PBEsol gives HgLiNaF₆ (P312) an average volume per atom of 13.5 A^3/atom.

PBEsol predicts that Cd₄S₂SeTe (R3m) has an average volume per atom of 27.7 A^3/atom.

r2SCAN gives Al₂Ga₂N₃As (P3m1) (+1% (0001) biaxial strain) a DOS within ~0.2 eV of EF of 0.089 states/eV per atom, a strain energy Es of 1.839 meV per atom and a ⟨σ∥⟩ (tension positive) of 2.438 GPa.

HSE06 gives TaNbAsBi (Pmm2) a ΔEf of -0.17 eV/atom.

Measurements on SnRb2Cl6 (Fm-3m) find a volume of 28.94 Å³/atom (diffraction). MS-B86bl gives vacancy-ordered double perovskite SnRb₂Cl₆ an average volume per atom of 34.4 A^3/atom.

r2SCAN predicts that PdNi₃Si₈ (Pm-3m) has a DOS within ~0.4 eV of EF of 0.259 states/eV per atom, a highest phonon frequency at q = 0 for the cell used in the calculation of 420.7 cm-1 and a ΔE_mix vs. Fm-3m NiSi₂ and Fm-3m PdSi₂ of 17.17 meV per atom.

MACE-MPA-0 (machine-learned potential) predicts that SrMgBr2 (R-3m) has a C11 of 9.59 GPa, a C12 of 2.46 GPa, a C13 of 0.34 GPa, a C33 of 7.08 GPa and a C44 of 0.25 GPa.

optB88-vdW gives InCd₂LiTe₄ (I-42m) a C33 of 42.45 GPa, a C44 of 17.55 GPa, a Voigt-Reuss-Hill Poisson ratio ν_VRH of 0.325, a polycrystalline P-wave velocity of 3.062 km/s, a vt (polycrystal) of 1.559 km/s and a Debye temperature ΘD from the average sound velocity of 158.9 K.

PBEsol predicts that Al₃GaAs₃Sb (Amm2) has a K0 of 65 GPa.

LDA gives C54 TiGe₂ (Fddd) a minimum optical phonon frequency ω_min at the Γ point (imaginary modes negative) of 92.80 cm-1.

Experiment gives ZnSiP2 (I-42d) a density of 3.39 g/cm³ (X-ray). HSE06 gives ZnSiP₂ (Pna2₁) a unit cell dimension a of 6.474 Å, a length of lattice vector b of 7.606 Å, a unit-cell edge length c of 6.215 Å, a density of 3.373 g/cm^3 and a nearest-neighbor distance averaged over all atoms of 2.275 Å.

PBEsol gives CGe (C2/m) a DOS within ~0.2 eV of EF of 0.032 states/eV per atom.

r2SCAN gives PdRb₂OSe (Imm2) (+3.6% [010]/[001] shear strain) a minimum optical phonon frequency ω_min at the Γ point (imaginary modes negative) of 50.30 cm-1.

SG4 predicts that MoWV8 (P-1) has an average volume per atom of 13.5 A^3/atom.

r2SCAN gives Mg₂SiGeSe₆ (R3) a density of 4.726 g/cm^3, a nearest-neighbor distance averaged over all atoms of 2.516 Å, a unit cell dimension a of 6.485 Å, a unit-cell edge length c of 18.04 Å, an average bond length from Ge to its 6 closest atoms of 2.564 Å and an average bond length from Si to its 6 closest atoms of 2.474 Å.

AM05 predicts that ZnRh₂Mo (P4/mmm) has a DOS within ~0.2 eV of EF of 0.594 states/eV per atom and a Fermi-surface average of vF of 5.472 10⁵ m/s.

PET-OMat-S (machine-learned potential) predicts that Ti₂NiTa (P4/mmm) has an average volume per atom of 15.6 A^3/atom.

HSE06 gives TlLiKSb (R3m) (remark: doubtful: it includes the strain energy of another functional's geometry) a ΔEf of -0.44 eV/atom.

SOGGA gives Nb3MoRu2 (Cmmm) (+1.5% biaxial strain in the (001) plane) a DOS within ~0.2 eV of EF of 0.737 states/eV per atom, a strain energy Es of 7.915 meV per atom and a ⟨σ∥⟩ (tension positive) of 5.858 GPa.

SevenNet-0 (machine-learned potential) predicts that PdPtAgTa (I-4m2) has an average volume per atom of 16.2 A^3/atom.

r²SCAN+rVV10 gives Ge₂As₂Te₅ (P-3m1) (-0.8% (10-10) biaxial strain) a minimum optical phonon frequency ω_min at the Γ point (imaginary modes negative) of -78.64 cm-1.

PBEsol+DMFT predicts that marcasite-type RuSb₂ has a largest long-lived d-shell local moment in the paramagnetic state of 0.000 μB and a largest instantaneous d-shell moment m_inst of 1.409 μB.

r²SCAN+rVV10 predicts that Mo₂Ta (Cmcm) (remark: doubtful: it includes the strain energy of another functional's geometry) has a ΔEf of -0.17 eV/atom.

PBEsol predicts that GaRhSr (P4/nmm) (-0.75% (001) biaxial strain) has a minimum optical phonon frequency ω_min at the Γ point (imaginary modes negative) of 93.04 cm-1.

r²SCAN+D4 gives CaHN (Pnma) (remark: without LO-TO splitting) a highest optical phonon frequency at Γ of 3358 cm-1.

HISS predicts that Zn₂PtHf (Fm-3m) has a DOS within ~0.2 eV of EF of 0.246 states/eV per atom and a Fermi-surface average of vF of 5.493 10⁵ m/s.

PBEsol gives Al₅GaP₆ (C222) a minimum optical phonon frequency ω_min at the Γ point (imaginary modes negative) of 108.5 cm-1, an average lattice thermal conductivity at room temperature of 39.34 W/(m K) and an orientation-averaged phonon thermal conductivity at room temperature for isotopically pure material of 40.05 W/(m K).

PBEsol predicts that PbZn₆S₆Se (R3m) has an average volume per atom of 21.3 A^3/atom.

In experiments on MgMoO4 (C2/m), the formation enthalpy is -329.9 kcal/mol, or -2.384 eV/atom (298 K). PBEsol predicts that MgMoO4 (Cmcm) has a ΔEf of -2.37 eV/atom.

PBEsol+DMFT gives Ru₃TaSc₂Si₃ (Amm2) a largest long-lived d-shell local moment in the paramagnetic state of 0.086 μB, a largest instantaneous d-shell moment m_inst of 1.473 μB and a QP mass enhancement of 1.117.

OFR2 predicts that In₂AuAgZr₈ (C2/m) has a DOS within ~0.4 eV of EF of 0.915 states/eV per atom.

LDA gives BSe (Fmm2) a calculated band-gap energy of 1.68 eV.